Computed values

Ga6AlAs7 (I-4m2) | r2SCAN meta-GGA | calculated maximum gap around the Fermi energy: 1.141 eV | calculated gap between the highest occupied and lowest unoccupied levels: 1.141 eV
MgPb3S3Se (R3m), P-for-Se substitution (P_Se), site fraction 1/4 | r2SCAN meta-GGA | calculated maximum gap around the Fermi energy: 0.335 eV | calculated gap between the highest occupied and lowest unoccupied levels: 0.000 eV
21R-SiC, Cd-for-Si substitution (Cd_Si) (site 3 of 7), x_Cd = 4.76% | HSE06 hybrid DFT | calculated maximum gap around the Fermi energy: 1.372 eV | calculated gap between the highest occupied and lowest unoccupied levels: 0.095 eV | net μ_spin per cell: 2 μ_B | maximum atom-resolved spin moment: 0.259 μ_B; vs expt.: undoped SiC (21R, R3m): band gap 2.86 eV (exciton energy gap, at 4.2 or 6 K)
Cd2HgSe3 (Cm), neutral Cu interstitial defect (Cu_i), 30 atoms/cell | r2SCAN meta-GGA | calculated maximum gap around the Fermi energy: 0.310 eV | calculated gap between the highest occupied and lowest unoccupied levels: 0.000 eV
orthorhombic CaCl2 (Pnnm), Na-for-Ca substitution (Na_Ca), site fraction 1/8 | DFT-LDA | calculated maximum gap around the Fermi energy: 5.186 eV | calculated gap between the highest occupied and lowest unoccupied levels: 0.000 eV; vs expt.: undoped CaCl2 (Pnnm): band gap 10.5 eV (single crystal, XPS and quantum yield)
Zn6S3Se2Te (Cm), P-for-S substitution (P_S) (site 2 of 3), site fraction 1/9 | r2SCAN+D3(BJ) | calculated maximum gap around the Fermi energy: 1.797 eV | calculated gap between the highest occupied and lowest unoccupied levels: 0.000 eV
Ag3PSe4 (P-43n), Sn substituting for P, 1 in 4 | HSE06 hybrid DFT | calculated maximum gap around the Fermi energy: 0.826 eV | calculated gap between the highest occupied and lowest unoccupied levels: 0.000 eV
Mg2Pb5S5Se2 (Cm) | r2SCAN+rVV10 | calculated maximum gap around the Fermi energy: 0.426 eV | calculated gap between the highest occupied and lowest unoccupied levels: 0.426 eV
InGaSe3 (C2/m), Sn-for-Ga substitution (Sn_Ga), site fraction 1/6 | HSE06+D3(BJ) (remark: doubtful: the cell isn't fully relaxed) | calculated maximum gap around the Fermi energy: 1.049 eV | calculated gap between the highest occupied and lowest unoccupied levels: 0.000 eV
Sb2STe2 (R3m), Bi substituting for Te (6-fold site), under +1.2% of biaxial strain in the (0001) plane, 12.5% Bi | PBEsol+D3 | calculated maximum gap around the Fermi energy: 0.247 eV | calculated gap between the highest occupied and lowest unoccupied levels: 0.000 eV
Ga2Al3N5 (C2/m) | r2SCAN0 | calculated maximum gap around the Fermi energy: 5.125 eV | calculated gap between the highest occupied and lowest unoccupied levels: 5.125 eV; vs expt.: Ga2Al3N5 (alloy, P63mc): band gap 5.0 eV (film, 10 K, band-edge photoluminescence peak)
Hg5ZnS6 (P3m1), neutral S vacancy (site 2 of 6), 36-atom cell | r2SCANh+SOC | calculated maximum gap around the Fermi energy: 0.885 eV | calculated gap between the highest occupied and lowest unoccupied levels: 0.885 eV
Sr2V2O7 (C2/m), Ta-for-vanadium substitution (Ta_V), site fraction 1/6 | HSE12s | calculated maximum gap around the Fermi energy: 5.358 eV | calculated gap between the highest occupied and lowest unoccupied levels: 5.358 eV; vs expt.: undoped Sr2V2O7 (P-1): band gap 2.97 eV (powder, UV-visible absorption edge)
Mg3MoN4 (Pmn21), Ga-for-Mg substitution (Ga_Mg) (site 1 of 2), site fraction 1/12 | DFT (PBEsol) | calculated maximum gap around the Fermi energy: 2.852 eV | calculated gap between the highest occupied and lowest unoccupied levels: 0.000 eV
In3GaAl4N8 (P3m1), neutral Li interstitial defect (Li_i), 48 atoms/cell | r2SCAN meta-GGA | calculated maximum gap around the Fermi energy: 0.256 eV | calculated gap between the highest occupied and lowest unoccupied levels: 0.000 eV
Sc3In3Ga2N8 (C2/m), P-for-N substitution (P_N) (site 5 of 5), site fraction 1/24 | DD-r2SCANH | calculated maximum gap around the Fermi energy: 1.809 eV | calculated gap between the highest occupied and lowest unoccupied levels: 1.809 eV